Calculated properties

trigonal MgZnSSe (No. 156) by GW (G0W0 from PBE) => theoretical VBM–CBM gap 2.96 eV
monoclinic ScCu2InO4 (No. 12), +3% (010) biaxial strain by PBEsol+U => theoretical VBM–CBM gap 1.00 eV
pyrochlore Lu2Ti2O7 (Fd-3m), at 2 GPa by HSE03 => theoretical VBM–CBM gap 3.97 eV
trigonal SnSi5 (No. 156), +2.4% biaxial strain in (0001), no Poisson relaxation by HSE06 => theoretical VBM–CBM gap 0.84 eV
tetragonal Mo2Al (No. 139) by rVV10 => theoretical VBM–CBM gap 0.00 eV
GaAlO3 (Cm), -1.5% biaxial strain in the (100) plane by PBEsol => theoretical VBM–CBM gap 3.19 eV; vs observed: GaAlO3 (alloy, R-3c): band gap = 6.45 eV (film, XPS energy-loss onset)
tetragonal SnGeC14 (No. 115), at 4 GPa by PBE => theoretical VBM–CBM gap 1.68 eV
GaS (P-6m2), -1.5% biaxial strain in the (0001) plane by PBE+D3(BJ) => theoretical VBM–CBM gap 1.68 eV; vs observed: unstrained GaS (P63/mmc): band gap = 2.5 eV
KLaHf2O6 (P4/mmm), at 3 GPa by r2SCAN+D3(BJ)-ATM => theoretical VBM–CBM gap 4.10 eV
rhombohedral SnHgSTe (No. 160) by HSE06 (remark: doubtful: the step to a band edge, which was taken from another method's bands, may not hold here) => theoretical VBM–CBM gap 0.68 eV
SnReS2Se2 (P3m1), -3% uniaxial strain along [11-20] by r2SCAN+rVV10 => theoretical VBM–CBM gap 0.00 eV
Rb2KCrF6 (Fm-3m) by PBE+U => theoretical VBM–CBM gap 5.63 eV
trigonal Sn4S5Se3 (No. 156) by HSE06@PBE => theoretical VBM–CBM gap 1.20 eV; vs observed: SnS1.25Se0.75 (alloy, P-3m1): optical gap = 1.71 eV (300 K, piezoreflectance)
hexagonal ZnTe (No. 186) by HSE06@PBE => theoretical VBM–CBM gap 2.21 eV; vs observed: ZnTe (F-43m): band gap = 2.26 eV (bulk)
tetragonal KCu2BN2 (No. 139) by RPBE (remark: doubtful: the gap is so narrow that the bands may be crossed or inverted) => theoretical VBM–CBM gap 0.07 eV
orthorhombic ScBN2 (No. 39) by LDA => theoretical VBM–CBM gap 0.00 eV
monoclinic MnSiCO (No. 8), +1.5% (001) biaxial strain by revTPSS => theoretical VBM–CBM gap 1.42 eV
InGa2P3 (I-4m2) by HSE06@PBE => theoretical VBM–CBM gap 2.06 eV
Sn2ZrSiO6 (Amm2), on the lattice of Ge2ZrSiO6 by PBEsol => theoretical VBM–CBM gap 1.81 eV
Ga2AlB3N6 (Amm2), at 1.5 GPa by r2SCAN+D3(BJ) => theoretical VBM–CBM gap 2.59 eV
NiPS3 (C2/m), -0.75% biaxial strain in the (001) plane by r2SCAN0 => theoretical VBM–CBM gap 4.09 eV; vs observed: unstrained NiPS3 (monoclinic, C2/m): band gap = 1.6 eV (approximate)
rhombohedral YFe3 (No. 166), under uniaxial strain of +1.5% in the [0001] direction by r2SCAN => theoretical VBM–CBM gap 0.00 eV
triclinic NaLiLa2Hf4O12 (No. 1), using the NaLiLa2Ti4O12 cell parameters by PBEsol+U => theoretical VBM–CBM gap 3.46 eV
cubic CsAlO2 (No. 227) by r2SCAN => theoretical VBM–CBM gap 5.31 eV